Task: estimate the GGA-PBEsol result for the (11-20) surface plane of cobalt monoaluminide (R-3m) (slab thickness = 6.8 Å).
Answer: density of states within about 0.2 eV of the Fermi level 1.057 states/eV per atom, spin polarisation near the Fermi level -42.69 % and largest spin moment on one atom 1.072 μB

Task: estimate the rVV10 result for a sheet of SnCuO2 (P4mm) (2 layers) (remark: doubtful).
Answer: density of states within about 0.2 eV of the Fermi level 0.287 states/eV per atom

Task: estimate the GGA-PBE result for the (100) surface plane of FeNi3 (I4/mmm) (slab thickness = 5.3 Å).
Answer: density of states within about 0.2 eV of the Fermi level 1.260 states/eV per atom, spin polarisation near the Fermi level -72.04 % and largest spin moment on one atom 3.056 μB

Task: estimate the r²SCAN result for B31 nickel monosilicide.
Answer: density of states within about 0.2 eV of the Fermi level 0.244 states/eV per atom

Task: estimate the revPBE result for FeB-type YNi (Pnma).
Answer: density of states within about 0.2 eV of the Fermi level 0.750 states/eV per atom

Task: estimate the r²SCAN result for BaGeMn (P4/nmm) (remark: doubtful: this method may have relaxed the cell to another structure than the given one).
Answer: density of states within about 0.2 eV of the Fermi level 0.658 states/eV per atom, spin polarisation near the Fermi level -13.40 % and largest spin moment on one atom 2.768 μB
Measurements on BaGeMn (P4/nmm) find an ordered moment of 3.7 μB (for Mn, by neutron diffraction).

Q: What does WC give for SnSi2CGe2 (Imm2)?
A: The density of states within about 0.2 eV of the Fermi level is 0.018 states/eV per atom.

Task: estimate the PBE+D3(BJ) result for a two-dimensional (2D) nanosheet of NbS6W2 (Cm) (N = 2 layers).
Answer: density of states within about 0.2 eV of the Fermi level 0.365 states/eV per atom

Q: What does GGA-PBE give for the (110) surface of rock-salt HfC (Fm-3m) (13.0 Å film)?
A: The density of states within about 0.2 eV of the Fermi level is 0.301 states/eV per atom.

Q: What does LDA give for the (110) surface of MnFe2Ni (P4/mmm) (3.4 Å film)?
A: The density of states within about 0.2 eV of the Fermi level is 1.595 states/eV per atom, the spin polarisation near the Fermi level is -24.82 % and the largest spin moment on one atom is 2.792 μB.

Q: What does WC give for the (001) surface plane of alpha-elemental iron (slab thickness = 8.4 Å)?
A: The density of states within about 0.2 eV of the Fermi level is 1.430 states/eV per atom, the spin polarisation near the Fermi level is -25.43 % and the largest spin moment on one atom is 2.893 μB.

Task: estimate the GGA-PBEsol result for the (100) surface of PtNiGe2 (Pmn21) (5.4 Å film).
Answer: density of states within about 0.2 eV of the Fermi level 0.546 states/eV per atom

Q: What does r²SCAN give for the (010) surface plane of Ge2NiTi (Pmn21) (slab thickness = 11.5 Å)?
A: The density of states within about 0.2 eV of the Fermi level is 0.504 states/eV per atom.

Q: What does GGA-PBEsol give for LuN2Ti (P4/mmm)?
A: The density of states within about 0.2 eV of the Fermi level is 0.301 states/eV per atom, the mean Fermi velocity is 6.179 10⁵ m/s, the shear modulus (Hill average) is 178.2 GPa, the Young's modulus (Hill average) is 427.3 GPa, the elastic constant C11 is 459.3 GPa and the elastic constant C12 is 148.7 GPa.

Q: What does GGA-PBE give for the (100) surface plane of Ga3Zr (I4/mmm) (slab thickness = 3.9 Å) (remark: doubtful)?
A: The density of states within about 0.2 eV of the Fermi level is 0.647 states/eV per atom.

Task: estimate the PW91 result for the (11-20) surface plane of BiMn2Sb (P-6m2) (slab thickness = 4.2 Å).
Answer: density of states within about 0.2 eV of the Fermi level 0.678 states/eV per atom, spin polarisation near the Fermi level 3.35 % and largest spin moment on one atom 3.391 μB

Q: What does BLYP give for the (001) surface plane of B27 iron monoboride (slab thickness = 6.0 Å)?
A: The density of states within about 0.2 eV of the Fermi level is 0.631 states/eV per atom, the spin polarisation near the Fermi level is -35.98 % and the largest spin moment on one atom is 2.109 μB.

Task: estimate the r²SCAN result for the (11-20) surface plane of Al6CuNi2Pt (P3m1) (slab thickness = 6.1 Å) (remark: doubtful).
Answer: density of states within about 0.2 eV of the Fermi level 0.406 states/eV per atom

Task: estimate the GGA-PBEsol result for the (111) surface plane of Al3Ni (Pm-3m) (slab thickness = 13.3 Å) (remark: doubtful).
Answer: density of states within about 0.2 eV of the Fermi level 0.382 states/eV per atom

Q: What does vdW-DF-cx give for the (110) surface plane of strontium disilicide (I41/amd) (slab thickness = 7.7 Å)?
A: The density of states within about 0.2 eV of the Fermi level is 0.448 states/eV per atom.

Task: estimate the GGA-PBE result for the (001) surface plane of rocksalt hafnium(III) nitride (Fm-3m) (slab thickness = 11.3 Å).
Answer: density of states within about 0.2 eV of the Fermi level 0.323 states/eV per atom

Task: estimate the r²SCAN result for the (100) surface of Pt5PdSi3 (C2) (6.1 Å film).
Answer: density of states within about 0.2 eV of the Fermi level 0.270 states/eV per atom

Q: What does r²SCAN give for the (10-10) surface of Ag3In (P-3m1) (7.8 Å film)?
A: The density of states within about 0.2 eV of the Fermi level is 0.319 states/eV per atom.

Task: estimate the GGA-PBE result for the (001) surface plane of rocksalt tin antimonide (Fm-3m) (slab thickness = 6.2 Å) (remark: doubtful).
Answer: density of states within about 0.2 eV of the Fermi level 0.475 states/eV per atom

Q: What does r2SCAN+SOC give for yttrium monobromide (P-3m1)?
A: The density of states within about 0.2 eV of the Fermi level is 1.384 states/eV per atom and the mean Fermi velocity is 2.007 10⁵ m/s.

Q: What does GGA-PBEsol give for stage-1 C6Li?
A: The density of states within about 0.2 eV of the Fermi level is 0.158 states/eV per atom.

Task: estimate the GGA-PBE result for the (110) surface plane of CsCl-type ruthenium monoaluminide (slab thickness = 8.5 Å).
Answer: density of states within about 0.2 eV of the Fermi level 0.875 states/eV per atom

Q: What does r2SCAN+SOC give for a two-dimensional (2D) nanosheet of ordered Ta0.75Nb0.25S2 (P-3m1) (N = 2 layers) (remark: doubtful)?
A: The density of states within about 0.2 eV of the Fermi level is 0.488 states/eV per atom.

Task: estimate the GGA-PBEsol result for the (11-20) surface plane of GaHfLi (P-6m2) (slab thickness = 6.6 Å).
Answer: density of states within about 0.2 eV of the Fermi level 1.118 states/eV per atom

Q: What does GGA-PBEsol give for a (101)-oriented slab of GeHf2 (with a thickness of about 8 Å)?
A: The density of states within about 0.2 eV of the Fermi level is 0.720 states/eV per atom.

Task: estimate the GGA-PBEsol result for a (11-20) film of PdAu (about 7 Å thick ({110} on the underlying cubic axes), with Ag for the outermost Pd).
Answer: density of states within about 0.2 eV of the Fermi level 0.397 states/eV per atom

Task: estimate the r2SCAN+SOC result for the (11-20) surface plane of ordered TaAs0.5P0.5 (P-6m2) (slab thickness = 10.0 Å).
Answer: density of states within about 0.2 eV of the Fermi level 0.460 states/eV per atom